DFT results

| Crystal | Space group | Case | Functional | Result | experiment |
|---|---|---|---|---|---|
| KYW$_2$O$_8$ | C2/m | - | r²SCAN with independent particles and HSE06's gap, at long wavelengths | independent-particle birefringence Δn in the long-wavelength limit 0.017; independent-particle refractive index in the long-wavelength limit 2.03 | KYW2O8 (C2/c): refractive index = 1.975 (at 1060 nm, least principal value, Sellmeier fit to minimum-deviation measurements) |
| wurtzite-derived BeSiN$_2$ | - | (210) facet | r²SCAN+rVV10 | surface energy per unit area 2.94 J/m2 | - |